Simulation summary

Q: What does HISS give for Ca2Cu4Zn3Al intermetallic (space group P-4m2)?
A: The density of states within about 0.4 eV of the Fermi level is 0.356 states/eV per atom.

Task: estimate the HSE06 result for YZr3Al8 intermetallic (space group P3m1) (remark: doubtful: it includes the strain energy of another functional's geometry).
Answer: formation energy -0.59 eV/atom

Task: estimate the PBEsol result for a Ni atom occupying an Ir lattice site in TiIrAu intermetallic (space group C2/m) (substituted fraction x = 1/12).
Answer: density of states within about 0.4 eV of the Fermi level 0.633 states/eV per atom

Task: estimate the DD-r²SCANH result for Sr2GeO4 (space group P21/c).
Answer: calculated widest gap near the Fermi level 7.203 eV and calculated gap between filled and empty levels 7.203 eV

Task: estimate the HSE06 result for a neutral N vacancy (site 1 of 3) in Ga2AlN3 (space group P-4m2) (48-atom cell) (remark: doubtful).
Answer: calculated widest gap near the Fermi level 2.092 eV and net spin moment of the cell 1 μB
When Ga2AlN3 (alloy, P63mc) is measured, the band gap is 4.09 eV (film, photoluminescence peak).

Task: estimate the r2SCAN result for a neutral Ni vacancy (site 1 of 2) in LiNi2IO6 (space group R3) (40-atom cell).
Answer: calculated widest gap near the Fermi level 1.567 eV and calculated gap between filled and empty levels 0.000 eV

Q: What does AM05 give for the (101) face of Ta2Ru3Al intermetallic (space group P4/mmm) (film 11.8 angstroms in thickness)?
A: The work function is 3.27 eV.

Q: What does PBEsol+DMFT give for the tantalum niobium carbide TaNbC (space group P3m1)?
A: The largest lasting moment of a d shell in the paramagnet is 0.000 μB and the largest instantaneous moment of a d shell is 1.681 μB.